First-principles data

Formula; Symmetry; Case; Method; Remark; Result; observed
orthorhombic Zr3Se2; Fmmm; -; PET-MAD-S 1.6 (machine-learned potential); -; volume per atom 22.1 Å³/atom; -
triclinic KSO4; P-1; -; HSE06 hybrid DFT; -; "calculated maximum bandgap in the neighbourhood of the Fermi energy 6.303 eV; calculated occupied-unoccupied gap 6.303 eV"; -
cubic KNa2P; Fm-3m; -; LAK; -; average electron effective mass 0.19 m_e; -
3R-silver indium oxide; -; Re substituting for Ag (Re_Ag), 1 out of 7; HISS; -; "calculated maximum bandgap in the neighbourhood of the Fermi energy 0.664 eV; calculated occupied-unoccupied gap 0.664 eV; total magnetic moment per cell 4 μ_B"; undoped AgInO2 (R-3m): optical gap = 1.9 eV (optical onset)
tetragonal Sn5SSe4 (100) surface; I4/mmm; 8.4 Å thick layer; HISS; -; ionization potential (IP) 5.10 eV; -
NiAs-type SnCu; -; Al substituting for Sn (Al_Sn), 1 out of 16; DFT (PBEsol); -; electronic DOS in a window of about ±0.4 eV centered on the Fermi energy 0.291 states/eV per atom; -
NbNiAl2; I-4m2; Cd substituting for Al (site 2 of 2), 25% Cd; AM05; -; electronic DOS in a window of about ±0.4 eV centered on the Fermi energy 0.753 states/eV per atom; -
tetragonal TaZn2Ga4; I4/mmm; -; HSE06 hybrid DFT; -; electronic DOS in a window of about ±0.4 eV centered on the Fermi energy 0.312 states/eV per atom; -
orthorhombic Nb3V5 (010) surface; Cmmm; 11.1 Å thick layer; r2SCAN meta-GGA; -; vacuum work function 4.77 eV; -
SrRuGe3; P63/mmc; (11-20) surface, 6.1 Å film; HSE12; doubtful: it includes the strain energy of another functional's geometry; γ_surf 0.78 J m⁻²; -
monoclinic InGa3V4O16; C2; -; r2SCAN meta-GGA; doubtful; hole conductivity effective mass (directional harmonic mean) 1.190 m_e; -
trigonal LaYZn2In2 (11-20) surface; P-3m1; 9.3 Å thick layer; r2SCAN+rVV10+SOC; -; electronic DOS in a window of about ±0.2 eV centered on the Fermi energy 0.680 states/eV per atom; -